[DFT (LDA)] CaPdSi [P21/c], compare: mixture: volume in LDA = 18.42 Å³ per atom, formation energy in LDA = -0.861 eV per atom
[DFT (LDA)] ordered Hf0.875Ti0.125O2 [Fm-3m], compare: mixture: volume in LDA = 10.24 Å³ per atom, formation energy in LDA = -3.713 eV per atom
[DFT (LDA)] Nb2Co3Si Laves phase, compare: elements: volume in LDA = 12.13 Å³ per atom, formation energy in LDA = -0.557 eV per atom, largest moment on an atom in LDA = 0.00 μB
[DFT (LDA)] V5Al2C3 [R-3m], compare: mixture: volume in LDA = 10.84 Å³ per atom, formation energy in LDA = -0.597 eV per atom
[DFT (LDA)] HfAu2 [I4/mmm], compare: elements: volume in LDA = 17.51 Å³ per atom, formation energy in LDA = -0.638 eV per atom, largest moment on an atom in LDA = 0.00 μB
[DFT (LDA)] HfCuSi2 [P4/nmm], compare: mixture: volume in LDA = 14.42 Å³ per atom, formation energy in LDA = -0.557 eV per atom
[DFT (LDA)] Zr6CoGa2 [P-62m], compare: mixture: volume in LDA = 18.60 Å³ per atom, formation energy in LDA = -0.449 eV per atom, largest moment on an atom in LDA = 0.00 μB
[DFT (LDA)] Ti2S [Pnnm], compare: elements: volume in LDA = 13.80 Å³ per atom, formation energy in LDA = -1.293 eV per atom [experimental value: volume = 14.72 Å³/atom (diffraction)]